Compound & Space group & System & Theory & Remark & Result & expt. \\
\hline
CdHg2ZnS4 & #8 & (010) face, film 8.2 angstroms in thickness & HSE06@PBE & - & electron affinity (EA) 4.44 eV & - \\
Ge2SiC & #115 & neutral carbon on the silicon site, pure-element reservoirs, 32-atom supercell & PET-MAD-S 1.6 (machine-learned potential) & - & ΔEf 0.76 eV & - \\
SiSn & #156 & neutral missing tin atom (next to 4 Sn), 24-atom host supercell & DFT (LDA) & - & D(E) averaged from about 0.4 eV below to about 0.4 eV above EF 0.306 states/eV per atom & - \\
Sn2PtSSe5 & - & nanosheet & DFT-r2SCAN & doubtful & ionization energy 5.99 eV & - \\
In2PSb & #156 & (11-20) face, film 6.6 angstroms in thickness & DFT-r2SCAN & doubtful: it includes the strain energy of another functional's geometry & surface energy σ 0.45 J m-2 & - \\
hieratite (K2SiF6) & - & (110) face, film 5.7 angstroms in thickness & DFT-PBE & - & ionization energy 8.20 eV & - \\
Ti2CN & #123 & (110) face, film 6.4 angstroms in thickness & DFT-PBE & - & D(E) averaged from about 0.2 eV below to about 0.2 eV above EF 0.319 states/eV per atom & - \\
cubic Laves phase SrPt2 & - & gallium at the platinum position, 1 out of 16 & DFT-PBE & - & a 7.885 angstrom; mean distance between the dopant and its 6 nearest neighbours 2.698 angstrom; ΔV/V (per-atom volumes) 0.175 % & - \\
LiMg7 & #187 & - & r²SCAN+D3(BJ) & - & D(E) averaged from about 0.4 eV below to about 0.4 eV above EF 0.330 states/eV per atom & - \\
NiFe & #187 & (11-20) face, film 7.4 angstroms in thickness & DFT-PBE & doubtful & spin polarisation near the Fermi level -70.51 % & - \\
FeSi-type RuGe & - & (001) face, film 7.3 angstroms in thickness & DFT-PBE & - & surface energy σ 1.63 J m-2 & - \\
ZrSnS2TeSe & - & nanosheet & DFT-PBEsol & - & enthalpy of mixing from the two-dimensional end members ZrSnS2Se2 and ZrSnS2Te2 of the same structure type 0.254 meV per atom & - \\
SnGe & #186 & (11-20) face, 8.6 Å thick hydrogen-passivated film & PW91 & - & E_surf with the bulk solid and H2 molecules as reference states 0.308 J m-2 & - \\
TiNb3C4 & #221 & - & DFT-PBE & - & D(E) averaged from about 0.4 eV below to about 0.4 eV above EF 0.342 states/eV per atom & - \\
AlCu & #123 & - & DFT-PBEsol & - & atomic volume 13.0 Å3/atom & AlCu (C2/m): volume 14.03 Å³/atom (diffraction) \\
CrTaO4 & #65 & - & DFT-PBEsol & - & E_f -2.52 eV atom⁻¹ & - \\
InSbSeTe2 & #160 & - & PBE+D3(BJ) & - & incompressibility 37 GPa & - \\
Na2Au3 & #71 & (100) face, film 7.1 angstroms in thickness & PBE+D3(BJ) & - & D(E) averaged from about 0.2 eV below to about 0.2 eV above EF 0.376 states/eV per atom & - \\
Na9SbP2 & #71 & - & PET-MAD-S 1.6 (machine-learned potential) & - & atomic volume 22.4 Å3/atom & - \\
BiSb & #160 & (11-20) face, film 8.9 angstroms in thickness & DFT-HSE06 & - & calculated band gap 0.34 eV & - \\
SnGe5Si2 & P3m1 & Ga substituting for Sn, 1 in 4 & AM05 & - & D(E) averaged from about 0.4 eV below to about 0.4 eV above EF 0.095 states/eV per atom & - \\
CsLiTeO4 & #82 & (100) face, film 15.1 angstroms in thickness & DFT-PBE & - & average nearest-neighbor distance 2.027 angstrom; z_max − z_min of the slab's atomic positions 14.40 angstrom; minimum distance between any two atoms 1.827 angstrom & - \\
ScAlO3 & #12 & (001) face, film 11.5 angstroms in thickness & DFT-PBEsol & - & calculated direct gap Eg,dir 3.288 eV & - \\
wurtzite InP & - & neutral indium on the phosphorus site, 36-site supercell, μ_In at the In-rich limit & SevenNet-l3i5+D3(BJ) (machine-learned potential) & - & ΔEf 1.44 eV & - \\